DFT results

According to PET-MAD-S 1.6 (machine-learned potential), monoclinic MgBeCd4Se2Te4 in #5 (+2% uniaxial strain parallel to [010]) has an average volume per atom of 30 Å^3/atom. According to GGA-PBEsol, ReB2-type ruthenium diboride has an average volume per atom of 9 Å^3/atom. In the lab, RuB2 (Pmmn) shows a volume of 8.97 Å³/atom (diffraction). According to r²SCAN, tetragonal CaAl4 in #139 has an average volume per atom of 21 Å^3/atom. According to SOGGA11, tetragonal V4Au in #87 has an average volume per atom of 15 Å^3/atom. According to r²SCAN, NbRhSn half-Heusler has an average volume per atom of 20 Å^3/atom. In experiments on it, the volume is 19.21 Å³/atom (diffraction). According to GGA-PBEsol, Cd3Hg2Se5 in I-4m2 (+2% uniaxial strain along [100]) has an average volume per atom of 29 Å^3/atom. According to GGA-PBEsol, orthorhombic Mo4Al3Pt in #35 has an average volume per atom of 15 Å^3/atom. At the rev-vdW-DF2 level, trigonal ZrSSe in #156 shows an average volume per atom of 24 Å^3/atom.